First-principles data

compound & symmetry & system & method & remark & result & experimental value \\
\hline
CsC$_{9}$ & P6/mmm, #191 & - & r2SCAN meta-GGA & - & magnetic moment 0.00 μB per atom & - \\
Ca$_{5}$Ge$_{2}$Po$_{2}$ & I4$_{1}$/acd, #142 & - & r2SCAN meta-GGA & - & bulk modulus 41 GPa & - \\
thorium ditelluride & P-62m, #189 & - & HSE06 hybrid DFT & - & computed band gap 0.00 eV & - \\
GdSiS$_{3}$ & R-3, #148 & - & HSE06 hybrid DFT & - & computed least direct gap 2.09 eV & - \\
Sr$_{2}$Cd$_{2}$P$_{2}$Se & R-3m, #166 & neutral Se-site vacancy & r2SCAN meta-GGA & - & change of the net moment by a vacancy 0.00 μB & - \\
lithium metaantimonate & Pnna, #52 & (101)-oriented surface & r2SCAN meta-GGA & - & surface energy 1.36 J/m² & - \\
Ra(NO3)2 & P-1 & - & r2SCAN+rVV10 & - & shear modulus 12 GPa; Young's modulus 32 GPa & - \\
Y$_{6}$Mg$_{3}$O$_{2}$N$_{2}$Se$_{6}$F$_{2}$ & P-1, #2 & (112)-oriented surface & r2SCAN+rVV10 & - & surface energy 0.75 J/m² & - \\
Si$_{6}$B$_{15}$N$_{14}$ & P-3, #147 & - & r2SCAN meta-GGA & - & volume 12.4 Å³ per atom & - \\
Mo$_{2}$ReAsTe$_{3}$ & P-1, #2 & - & r2SCAN meta-GGA & - & formation energy -0.18 eV per atom & - \\
Mg$_{12}$Zn$_{3}$GeSe$_{16}$ & I-43m, #217 & - & HSEsol & - & magnetic moment 0.00 μB per atom & - \\
Li$_{2}$Ba$_{2}$CdTe$_{2}$SeF$_{2}$ & Imm2, #44 & (116)-oriented surface & r2SCAN meta-GGA & - & surface energy 0.44 J/m² & - \\
K$_{2}$C$_{2}$O$_{4}$·H$_{2}$O & C2/c, #15 & (201)-oriented surface & r2SCAN meta-GGA & - & surface energy 0.22 J/m² & - \\
AlZr$_{4}$N$_{3}$ & P6$_{3}$/mmc, #194 & - & r2SCAN meta-GGA & - & shear modulus 123 GPa; Young's modulus 304 GPa & - \\
LiB$_{4}$ & I-42m, #121 & - & r2SCAN meta-GGA & - & density 2.24 g/cm³; cohesive energy 5.08 eV/atom; states at Fermi level 0.173 per eV per atom & - \\
NiRu$_{3}$ & P6$_{3}$/mmc, #194 & (10-10)-oriented surface, nonmagnetic calculation & r2SCAN meta-GGA & - & work function 4.93 eV & - \\
BaLaNi$_{4}$In$_{4}$ & P2/m, #10 & - & DFT (PBEsol) & - & formation energy -0.34 eV per atom & - \\
V$_{2}$Cd$_{2}$C & P-3m1, #164 & (0001)-oriented surface & r2SCAN meta-GGA & - & work function 4.51 eV & - \\
BiVMoO$_{7}$ & P-1, #2 & - & r2SCAN+rVV10 & - & computed band gap 1.92 eV & - \\
Hf$_{3}$TiPoTe & P4mm, #99 & - & r2SCAN+D4 & - & shear modulus 32 GPa; Young's modulus 79 GPa & - \\
MgCd$_{2}$ZnTe$_{4}$ & I-42m, #121 & - & r2SCAN+rVV10 & - & volume 32.6 Å³ per atom & - \\
CdZn2Sn3N6 & Pna21 & - & HSE06 hybrid DFT & - & computed band gap 1.18 eV & - \\
Nb6O & C2/m & (131) surface & r2SCAN meta-GGA & - & work function 4.15 eV & - \\
Ti$_{7}$O$_{9}$ & C2/m, #12 & - & r2SCAN+U & - & bulk modulus 166 GPa & - \\
AlGeAsO$_{6}$ & Pmn2$_{1}$, #31 & - & r2SCAN meta-GGA & - & shear modulus 131 GPa; Young's modulus 324 GPa & - \\
PbMnO3 & R-3 & - & r2SCAN meta-GGA & - & volume 15.8 Å³ per atom & - \\
LiMgSbO$_{4}$ & I-42d, #122 & - & a hybrid's calculation of manganese's light (HSE06 ΔSCF on r2SCAN+U's structure, scaled to measurement) & - & energy of Mn²⁺'s emission 2.36 eV & - \\
ThSiS$_{4}$ & I-42d, #122 & (110)-oriented surface & DFT (PBEsol) & - & surface energy 0.46 J/m² & - \\
β-cristobalite-type GeO2 & I-42d & (101) surface & r2SCAN meta-GGA & may be polar & surface energy 2.05 J/m² & - \\
lithium fluoride & P6$_{3}$/mmc, #194 & - & r2SCAN meta-GGA & - & computed band gap 8.53 eV & LiF (NaCl structure, Fm-3m): band gap 13.6 eV \\
Pd4Sb & R-3m & (20-25) surface & r2SCAN meta-GGA & - & work function 4.80 eV & - \\
LuTaOs2 & Fm-3m & - & r2SCAN+rVV10 & - & bulk modulus 241 GPa & - \\